## InGaAlN3 (space group #24)
DFT-r2SCAN results
remark: doubtful: a label or description may not fit the structure that was computed
volume: 12 Å³/atom

## FeGa3 (space group P42/mnm)
DFT-r2SCAN results
volume: 16 Å³/atom
observed: volume = 16.12 Å³/atom (diffraction)

## HgZn5Te6 (space group #156)
SevenNet-l3i5 (machine-learned potential) results
volume: 31 Å³/atom

## Ru5Ni (space group #65)
SevenNet-0 (machine-learned potential) results
volume: 14 Å³/atom

## ordered Si0.125Ge0.875 (space group #115), under uniaxial strain of -1.5% in the [001] direction
AM05 results
volume: 23 Å³/atom

## Zr2PbP (space group #194), -0.5% (10-10) biaxial strain
DFT-PBEsol results
volume: 21 Å³/atom

## Hf3ScSb2 (space group #115)
PET-OMat-S (machine-learned potential) results
volume: 22 Å³/atom

## MgZnHg2Te4 (space group #121)
MACE-MPA-0 (machine-learned potential) results
volume: 35 Å³/atom

## C4H8N2S2 (space group #15)
rev-vdW-DF2 results
volume: 9 Å³/atom
observed: volume = 9.57 Å³/atom (273 K, diffraction)

## Y6Cu2ZnAg3 (space group #107)
DFT-HSE06 results
volume: 23 Å³/atom

## Co2NiAg3 (space group #156), +2% (0001) biaxial strain
MACE-MPA-0 (machine-learned potential) results
volume: 15 Å³/atom

## PbGe9 (space group #119), +0.5% (100) biaxial strain
DFT-PBEsol results
volume: 25 Å³/atom

## Hf4MnPd3 (space group #123)
BEEF-vdW results
volume: 18 Å³/atom

## α-tetrathiafulvalene (C6H4S4)
PET-MAD-S 1.6+D3(BJ) (machine-learned potential) results
volume: 13 Å³/atom
observed: volume = 13.85 Å³/atom (98 K, diffraction)

## K3TeO4F (space group #215)
DFT-HSE06 results
volume: 21 Å³/atom

## NdPd2Ge2 (space group #139)
DFT-PBEsol results
volume: 18 Å³/atom

## Ga2AlN3 (space group #8), Cm atomic arrangement with 50% mixed pairs
DFT (LDA) results
volume: 11 Å³/atom

## SrTiH4 (space group #166), P = 6 GPa
PET-MAD-S 1.6 (machine-learned potential) results
volume: 10 Å³/atom

## C2H12N12O4 (space group #15)
r2SCAN+D4 results
volume: 9 Å³/atom
observed: volume = 9.21 Å³/atom (173 K, diffraction)

## Sr2Ni2Al (space group #71)
MACE-MPA-0 (machine-learned potential) results
volume: 23 Å³/atom

## RbGaP (space group C2/m)
WC results
volume: 25 Å³/atom

## TiMoCN (space group #160), P = 6 GPa
PET-MAD-S 1.6 (machine-learned potential) results
volume: 10 Å³/atom

## Sc2SeTe2 (space group #166), +2.4% (0001) biaxial strain
r2SCAN+rVV10 results
volume: 28 Å³/atom

## Cr4Al11 (space group #2), P = 8 GPa
DFT-r2SCAN results
remark: doubtful: the cells may differ in a second way, such as a distortion that only some of them made, so their differences needn't come from the stated change
volume: 13 Å³/atom

## GeSi4C (space group #156)
r2SCAN+rVV10 results
volume: 17 Å³/atom

## Ti3Si4C7 (space group #160)
BEEF-vdW results
volume: 12 Å³/atom

## SbSeO (space group I4/mmm)
DFT-r2SCAN results
volume: 19 Å³/atom

## Pt3Cu5 (space group #65)
DFT-r2SCAN results
volume: 13 Å³/atom

## ordered Ta0.625Nb0.375 (space group #123), +1.5% (001) biaxial strain
DFT-PBEsol results
volume: 18 Å³/atom

## Ba2GaSbO6 (space group #225)
vdW-DF-C09 results
volume: 13 Å³/atom

## ReNiSn (space group P-43m), at 15 GPa
SevenNet-0 (machine-learned potential) results
volume: 16 Å³/atom

## CuAuBiSn2 (space group #156)
DFT-HSE06 results
volume: 24 Å³/atom